First-principles data

At the SevenNet-l3i5 (machine-learned potential) level, InGa$_4$Bi$_5$ in I$\bar{4}$m2 (remark: without LO-TO splitting) shows an ω$_{max}$(Γ) of 155 cm-1.
At the AM05 level, CaLa$_3$ in P$\bar{6}$m2 (remark: without LO-TO splitting) shows an ω$_{max}$(Γ) of 126 cm-1.
According to DFT-r2SCAN, GaGeBi in R$\bar{3}$m (remark: without LO-TO splitting) has an ω$_{max}$(Γ) of 241 cm-1.
According to optB88-vdW, Ga$_4$N$_2$PAs in I$\bar{4}$2m (remark: without LO-TO splitting) has an ω$_{max}$(Γ) of 469 cm-1.
According to DFT-HSE06, MgBe$_2$SeS$_2$ in Cc (remark: without LO-TO splitting) has an ω$_{max}$(Γ) of 562 cm-1.
According to DFT-r2SCAN, BaCuGa in P4/nmm (remark: doubtful: it relaxed to a cell whose proportions differ from the given one's by over 8%; without LO-TO splitting) has an ω$_{max}$(Γ) of 208 cm-1.
According to PET-OMAD-S (machine-learned potential), Au$_3$TaSe$_4$ in P$\bar{4}$3m (remark: without LO-TO splitting) has an ω$_{max}$(Γ) of 240 cm-1.
At the DFT-PBEsol level, PtNi3Ge2 in P4mm (remark: without LO-TO splitting) shows an ω$_{max}$(Γ) of 309 cm-1.
When MgS (Fm-3m) is measured, the highest zone-centre phonon is 240 cm⁻¹ (infrared spectroscopy). According to r²SCAN+D4, MgS (magnesium monosulfide) in R3m (remark: without LO-TO splitting) has an ω$_{max}$(Γ) of 382 cm-1.
According to DFT-PBEsol, Ca$_2$Pd$_2$Zn in Immm (remark: without LO-TO splitting) has an ω$_{max}$(Γ) of 213 cm-1.
At the DFT-r2SCAN level, Mg$_3$ZnSn$_2$O$_8$ in R$\bar{3}$m (remark: without LO-TO splitting) shows an ω$_{max}$(Γ) of 721 cm-1.
According to MACE-MPA-0 (machine-learned potential), BaCuSn$_3$ in I4mm (-0.5% biaxial strain parallel to (100)) (remark: without LO-TO splitting) has an ω$_{max}$(Γ) of 167 cm-1.